DFT results

[MEAM (force field)] V5Co (Cmmm): wavenumber of the lowest-lying optical phonon at the Brillouin zone centre (negative if imaginary) = 118.0 cm⁻¹
[BEEF-vdW] Sn4Si9C (Cm), +0.8% uniaxial strain along [001]: energy relative to the unstrained structure = 0.593 meV/atom, uniaxial stress (+ tensile, − compressive) = 1.099 GPa
[HSE06] LaRu2FeO6 (R3) (remark: doubtful): calculated energy gap = 0.0 eV
[r²SCAN] In2PbMo2O8 (No. 166): formation energy per atom = -1.8 eV/atom
[mTASK] WS2 (P-6m2): reciprocal of the direction-averaged inverse hole effective mass = 0.903 m0; vs experimental value: WS2 (single layer, P63/mmc): hole mass 0.4 m_e (monolayer, film, 110 K, ARPES)
[PET-OMAD-S (machine-learned potential)] Sc4In2GaN7 (No. 107), under uniaxial strain of +0.8% in the [001] direction: volume = 11 A^3/atom
[SevenNet-0+D3(BJ) (machine-learned potential)] C6H6N2OS2 (No. 4), under an applied pressure of 2 GPa (remark: doubtful: it relaxed to a cell whose proportions differ from the given one's by over 8%; without LO-TO splitting): highest optical phonon frequency at Γ = 3327 cm⁻¹
[SevenNet-0 (machine-learned potential)] HfAuCuIn (No. 216): wavenumber of the lowest-lying optical phonon at the Brillouin zone centre (negative if imaginary) = 82.62 cm⁻¹
[r²SCAN] NbV7B8 (No. 5), +3% (001) biaxial strain: near-Fermi-level density of states (DOS, window half-width ≈ 0.4 eV) = 0.370 states/eV per atom, energy relative to the unstrained structure = 34.57 meV/atom, ⟨σ∥⟩ (tension positive) = 18.46 GPa
[PBEsol] AuHg2InS4 (Cm): volume = 25 A^3/atom
[HSE06] Cu2ZnBr2I2 (P1): calculated energy gap = 2.9 eV
[r2SCAN+D3(BJ)] Sb2STe2 (No. 12): formation energy per atom = 0.0 eV/atom